Simulation summary

Calculations on rutile tin dioxide in #136 with HSE yield a calculated band gap of 2.76 eV. In the lab, it shows a band gap of 3.5 eV (approximate). With HSE06@PBE, we obtain for monoclinic TaNbO₅ in #11 a calculated band gap of 4.13 eV. Calculations on a (112̄0)-oriented slab of CaPbTe₂ (thickness ≈ 9 Å, indexed as {110} in the underlying cubic cell, S substituted for the outermost Te) with HSE06@PBE yield a calculated band gap of 2.09 eV. With GGA-PBE, we obtain for a two-dimensional structure of monoclinic ordered Sn₀.₅Ge₀.₅Se₂ in #10 (4 layers thick) (remark: doubtful: the gap is so narrow that the bands may be crossed or inverted) a calculated band gap of 0.05 eV. Calculations on the (010) surface of monoclinic ordered Ga₀.₇₅Al₀.₂₅P₀.₇₅As₀.₂₅ in #8 (7.9 Å thick) with GGA-PBE yield a calculated band gap of 1.27 eV. Calculations on the (001) surface of B1 vanadium carbide (12.3 Å thick) with AM05 yield a calculated band gap of 0.00 eV. As measured, bulk VC (NaCl type, Fm-3m) has a band gap of 0 eV (a metal, no gap). With HSE, we obtain for a two-dimensional structure of hexagonal BN (boron nitride) in #187 (3 layers thick) a calculated band gap of 5.73 eV. Experiment gives BN (P-6m2) an optical gap of 6.1 eV (film, 1 layer, 10 K, deep-UV reflectance and photoluminescence). Calculations on a two-dimensional structure of 3R-molybdenum disulfide (1-layer slab) with HSE06@PBE (remark: doubtful: the step to a band edge, which was taken from another method's bands, may not hold here) yield a calculated band gap of 2.45 eV. With r²SCAN+D3(BJ), we obtain for Li4Cd2SiGeO8 in Pm a calculated band gap of 3.28 eV. Calculations on the (112̄0) surface of layered lithium niobite (7.2 Å thick) with HSE yield a calculated band gap of 1.01 eV. Calculations on monoclinic Fe₆Co₄NiPt in #12 with GGA-PBEsol yield a calculated band gap of 0.00 eV. Calculations on trigonal BiLuO₃ in #156 with HSE06@PBE yield a calculated band gap of 3.04 eV.